We ran r2SCAN meta-GGA on BeGa2O4 (space group Fd-3m) and found that its volume is 9.0 Å³/atom. We ran r2SCAN meta-GGA on YCuOS (space group R-3m) and found that its volume is 15.4 Å³/atom. When NbRh (space group P4/mmm) is calculated with r2SCAN meta-GGA, the volume is 15.6 Å³/atom. Experiment gives it a volume of 15.38 Å³/atom (diffraction). We ran r2SCAN+rVV10 on SiOS (space group P212121) and found that its volume is 17.3 Å³/atom. We ran r2SCAN meta-GGA on Sr3BN3 (space group P4/mmm) and found that its volume is 17.5 Å³/atom. When LiSr2Cu3Se4 (space group Pmn21) is calculated with r2SCAN+rVV10, the volume is 20.4 Å³/atom. We ran r2SCAN+rVV10 on CaSnAs2 (space group I4/mcm) and found that its volume is 23.9 Å³/atom. When EuRh6Sb4 (space group P-6m2) is calculated with r2SCAN meta-GGA, the volume is 18.3 Å³/atom. We ran r2SCAN meta-GGA on ScZrPt (space group Fmmm) and found that its volume is 20.5 Å³/atom. We ran r2SCAN+D4 on germanium monosulfide (space group P-3m1) and found that its volume is 26.0 Å³/atom. In the lab, GeS (Pnma) shows a volume of 20.48 Å³/atom (diffraction). When ThPt3Ge (space group P4mm) is calculated with r2SCAN meta-GGA, the volume is 19.1 Å³/atom. We ran DFT (PBE) on HgInAsTe (space group R3m) and found that its volume is 33.0 Å³/atom. When ZrNBr (space group Pmmn) is calculated with r2SCAN+D4, the volume is 21.8 Å³/atom. Experimentally, ZrNBr (Pmmn) has a volume of 21.37 Å³/atom (diffraction). We ran r2SCAN meta-GGA on La2ThAl4 (space group Immm) and found that its volume is 27.1 Å³/atom. When barium hexathiohypodiphosphate (space group P21/c) is calculated with r2SCAN+rVV10, the volume is 25.5 Å³/atom. Experimentally, it has a volume of 25.44 Å³/atom (diffraction). When ordered CeNBr0.5Cl0.5 (space group P4mm) is calculated with HSE06 hybrid DFT, the volume is 21.4 Å³/atom. We ran r2SCAN meta-GGA on Cs5GdO4 (space group Cm) and found that its volume is 29.1 Å³/atom. When CsSbO3 (space group R-3) is calculated with r2SCAN+rVV10, the volume is 18.5 Å³/atom. When cristobalite-like boron phosphate is calculated with r2SCAN meta-GGA, the volume is 10.5 Å³/atom. As measured, BPO4 (I-4) has a volume of 10.38 Å³/atom (diffraction). When Li2SiS3 (space group Cmc21) is calculated with r2SCAN meta-GGA, the volume is 19.6 Å³/atom. When Ba3MgAl8 (space group P4/mmm) is calculated with r2SCAN meta-GGA, the volume is 26.5 Å³/atom. When AcS (space group P-6m2) is calculated with r2SCAN+rVV10, the volume is 29.2 Å³/atom. We ran r2SCAN+rVV10 on ordered In0.25Ga0.75Se (space group P3m1) and found that its volume is 25.6 Å³/atom. We ran DFT (PBEsol) on MgZn6Ge4TeO18 (space group P3) and found that its volume is 10.2 Å³/atom.